DFT results

[GGA-PBEsol] HfRhAu2 [P4/mmm]: DOS within ~0.2 eV of EF = 0.844 states/eV per atom, average Fermi velocity = 2.683 10⁵ m/s, G_Hill = 52.29 GPa, VRH-averaged elastic modulus E = 144.3 GPa, elastic stiffness coefficient c11 = 269.3 GPa, elastic stiffness coefficient c12 = 155.5 GPa
[r²SCAN] MgRh5 [No. 155], (0001) biaxial strain, ε = -1.2%: DOS within ~0.2 eV of EF = 1.359 states/eV per atom, E_strained − E_unstrained = 5.060 meV per atom, half-trace of the in-plane stress tensor (compression negative) = -5.079 GPa
[HSE] TaPd2Pt [P4/mmm], on the lattice of VPd2Pt: DOS within ~0.2 eV of EF = 1.050 states/eV per atom, average Fermi velocity = 2.927 10⁵ m/s
[MS1] Sr5Mg [P-6m2]: DOS within ~0.2 eV of EF = 1.316 states/eV per atom
[MVS] Hf3VN [No. 221], at the lattice parameters of Hf3TiN: DOS within ~0.2 eV of EF = 0.668 states/eV per atom, spin polarization P close to the Fermi level = -18.32 %, maximum atom-resolved spin moment = 1.178 μB
[GGA-PBEsol] ordered Hf0.5Ti0.5B2 [No. 47]: DOS within ~0.2 eV of EF = 0.120 states/eV per atom, G_Hill = 258.2 GPa, VRH-averaged elastic modulus E = 582.6 GPa, ħω_p (directional average) = 3.956 eV, orientationally averaged ρλ figure of merit = 22.92 10⁻¹⁶ Ω m², ν_VRH = 0.128
[r²SCAN+rVV10] Co2FeAl [No. 123]: DOS within ~0.2 eV of EF = 0.234 states/eV per atom, average Fermi velocity = 5.683 10⁵ m/s, spin polarization P close to the Fermi level = 57.59 %, maximum atom-resolved spin moment = 2.933 μB [experimental value: CoFe0.5Al0.5 (Pm-3m): ordered moment 2.68 μB (film, 10 nm, for Fe, 300 K, XMCD sum rules)]
[HSE] CuAl3 [P4/nmm] (remark: doubtful: differences from other cells or methods may come from unequal k-meshes, smearings or other settings): DOS within ~0.2 eV of EF = 0.272 states/eV per atom
[OFR2] Pt3Se4Te2 [No. 156], under uniaxial strain of +0.8% in the [11-20] direction: DOS within ~0.2 eV of EF = 0.314 states/eV per atom
[mBEEF] Ni2AuSn2 [No. 156], under an applied pressure of 9 GPa: DOS within ~0.2 eV of EF = 0.357 states/eV per atom
[WC] MgTiPtPd [No. 216]: DOS within ~0.2 eV of EF = 0.797 states/eV per atom, average Fermi velocity = 3.630 10⁵ m/s
[r²SCAN] CoNiAgIr [Pmm2], +1% uniaxial strain along [010]: DOS within ~0.2 eV of EF = 0.921 states/eV per atom, average Fermi velocity = 2.647 10⁵ m/s, spin polarization P close to the Fermi level = -55.08 %, maximum atom-resolved spin moment = 2.155 μB, E_strained − E_unstrained = 1.135 meV per atom, uniaxial stress (tension positive) = 2.391 GPa
[GGA-PBEsol] ScNbGe [No. 129]: DOS within ~0.2 eV of EF = 1.035 states/eV per atom, ħω_p (directional average) = 3.727 eV, free-carrier plasma energy in the ab plane = 3.767 eV, c-axis Drude plasma frequency = 3.645 eV, orientationally averaged ρλ figure of merit = 11.09 10⁻¹⁶ Ω m², in-plane ρλ product = 11.57 10⁻¹⁶ Ω m²
[GGA-PBEsol] AlB3N3As [No. 160]: DOS within ~0.2 eV of EF = 0.109 states/eV per atom
[GGA-PBEsol] HfZr2B6 [P6/mmm]: DOS within ~0.2 eV of EF = 0.098 states/eV per atom, G_Hill = 249.0 GPa, VRH-averaged elastic modulus E = 563.0 GPa, elastic stiffness coefficient c11 = 601.0 GPa, elastic stiffness coefficient c12 = 60.38 GPa, elastic stiffness coefficient c13 = 127.5 GPa
[r²SCAN] ZrNb2Si2C5 [P3m1]: DOS within ~0.2 eV of EF = 0.324 states/eV per atom
[SCAN] HfCoNiSi3 [No. 160], (0001) biaxial strain, ε = +0.5%: DOS within ~0.2 eV of EF = 0.327 states/eV per atom
[PBEsol+D3(BJ)] Ag3CuIn2 [No. 6], +2.25% shear, axes [001] and [010]: DOS within ~0.2 eV of EF = 0.271 states/eV per atom
[AM05] Cu7Ge [Fm-3m]: DOS within ~0.2 eV of EF = 0.263 states/eV per atom
[GGA-PBEsol] LaZnAl [No. 44]: DOS within ~0.2 eV of EF = 0.507 states/eV per atom
[PBEsol+SOC] BaLaCd2Sn2 [No. 164]: DOS within ~0.2 eV of EF = 0.505 states/eV per atom
[r²SCAN+SOC] ScZrSnC [P-3m1]: DOS within ~0.2 eV of EF = 0.422 states/eV per atom
[TM] TiW [P21/m]: DOS within ~0.2 eV of EF = 1.161 states/eV per atom, average Fermi velocity = 3.200 10⁵ m/s
[AM05] Sr2Sc [R-3m]: DOS within ~0.2 eV of EF = 2.225 states/eV per atom, average Fermi velocity = 1.372 10⁵ m/s